First-principles data

formula  space group  system  experiment  method  remark  result
willemite-type zinc orthogermanate  -  -  -  HSEsol  -  formation energy from the elements -1.7 eV/atom
cubic nickelous oxide  -  -  highest zone-centre phonon = 399 cm⁻¹ (at room temperature, by infrared reflectivity, on a single crystal)  r2SCAN+D3  D3 may have made this false; without LO-TO splitting  highest-frequency Γ mode without LO–TO splitting 391 cm-1
Swarts reagent  Ama2, orthorhombic  -  formation enthalpy = -915.5 kJ/mol (orthorhombic, 298 K)  HSE06  -  formation energy from the elements -2.4 eV/atom
W₂BiEuO₉  Pnma, orthorhombic  -  -  r2SCANh  -  calculated minimum direct band gap 1.77 eV
C14 Mn₂Hf  -  -  volume = 14.79 Å³/atom (diffraction)  r2SCAN+rVV10  -  volume per atom 16 A^3/atom
CsCl-type TlBr  Pm-3m  on the r2SCAN+rVV10 structure  band gap = 2.7 eV  LAK  -  calculated band gap Eg 2.5 eV
D022 VNi3  I4/mmm  -  -  rev-vdW-DF2  -  formation energy from the elements -0.3 eV/atom
hexagonal lanthanum oxysulphide  -  -  volume = 19.70 Å³/atom (diffraction)  revPBE  -  volume per atom 20 A^3/atom
GaPd₂  Pnma, orthorhombic  -  formation enthalpy = -193.2 kJ/mol (powder, direct synthesis calorimetry)  SCAN  -  formation energy from the elements -0.6 eV/atom
SnMgSrSe₄  Fdd2, orthorhombic  -  SnMgSrSe4 (orthorhombic): band gap = 1.8 eV  r2SCAN+D4  -  calculated band gap Eg 2.4 eV
rhombohedral elemental bismuth  R-3m, rhombohedral  -  a = 4.55, c = 11.86 Å (trigonal)  HSE06  -  a 4.515 Å; cell parameter along the c axis 12.221 Å
demicheleite-(Br) (bismuth thiobromide)  -  -  BiSBr (Pnma): smallest direct gap = 2.03 eV (film, photothermal deflection spectroscopy)  optB88-vdW  -  calculated minimum direct band gap 1.91 eV